## 4H-Ge (P6<sub>3</sub>/mmc, hexagonal), Be on a lattice site (site 2 of 2), 1 of 32 replaced
HSE06 hybrid DFT results
theoretical largest gap near E<sub>F</sub>: 0.395 eV
theoretical ε(lowest unoccupied) − ε(highest occupied): 0.000 eV

## Cu2FeSnS4 (I-42m)
GGA-PBEsol results
remark: not the ground state
cell volume per atom: 19.0 Å³/atom
observed: volume = 19.91 Å³/atom (diffraction)

## La<sub>2</sub>Ir<sub>3</sub>RhSi<sub>4</sub> (C222, orthorhombic)
DFT-LDA results
electronic DOS in a window of about ±0.4 eV centered on the Fermi energy: 0.439 states/eV per atom

## RbH<sub>2</sub>SeI (Pmma, orthorhombic), Na atom occupying a Rb lattice site, 1 of 8 replaced
r2SCAN meta-GGA results
ΔE<sub>sub</sub>: 0.72 eV